Calculated properties

crystal; space group; case; method; remark; E_vac − E_VBM [eV]; lab value
MnInF3; C2/m; (100) face, film thickness 21.6 Å; PBEsol; not the ground state; 4.2; -
TiMgLi2O4; I-4m2; (100) face, film thickness 8.1 Å; PBEsol; -; 5.8; -
FeC6Sn2N6; P-3; 2D sheet, 2 ML; HSE12s+SOC; -; 6.5; -
Cd3Mg2S5; R-3m; (11-20) face, film thickness 7.5 Å; HISS; -; 6.1; -
Pb2NaRbAs2; P3m1; (11-20) face, film thickness 4.3 Å; r2SCAN; -; 3.0; -
InBi3Sb2Te9; -; 2D sheet; SCAN+rVV10; doubtful; 5.3; -
ThFr2I6; P-3m1; (10-10) face, film thickness 7.3 Å; HISS; -; 6.6; -
GaAl4N5; I-4; (100) surface, 13.9 Å film; r2SCAN; -; 5.9; -
Cs2PdS2; Cmc21; (100) surface, 7.4 Å film; PBEsol; -; 2.8; -
Gd2O2Te; I4/mmm; (101) face, film thickness 11.2 Å; PBEsol; -; 2.8; -
NiO2; R-3m; 2D sheet, 3 ML; r2SCAN+D3(BJ); -; 8.5; -
VHfO4; P2_1/c; (001) face, film thickness 4.9 Å; r2SCAN; -; 6.0; -
Zn5S3Se2; Imm2; (100) face, film thickness 7.7 Å; r2SCAN; -; 6.2; -
HfBa2Se4; I4/mmm; (100) face, film thickness 10.2 Å; r2SCAN; -; 4.7; -
CsH; P6_3/mmc; (10-10) face, film thickness 11.2 Å; SCAN+rVV10; -; 2.3; -
PbCa2; Pnma; (100) face, film thickness 18.4 Å; LDA; -; 2.7; -
Al5PSb4; R3m; (11-20) face, film thickness 8.5 Å; N12; -; 4.7; -
Sc2Sb2STe5; -; 2D sheet; r2SCAN; doubtful; 5.3; -
SrTiO3; R-3; (10-11) surface, 13.3 Å film; r2SCAN; -; 4.9; SrTiO3 (cubic perovskite, Pm-3m): ionisation energy 7.5 eV ((001) face, photoelectron spectroscopy)
As; P-3m1; 2D sheet, 2 ML; LDA+SOC; -; 5.3; -
Ga2MgGeN4; I-42m; (100) face, film thickness 11.4 Å; vdW-DF-cx; -; 6.0; -
GaNiAg2F8; Cmmm; (010) face, film thickness 11.1 Å; HSE06; -; 7.9; -
TeSO4; Ima2; (010) face, film thickness 12.3 Å; BEEF-vdW; -; 7.5; -
Li2ZnSiS4; I-4; (100) surface, 5.5 Å film; HISS; -; 6.9; -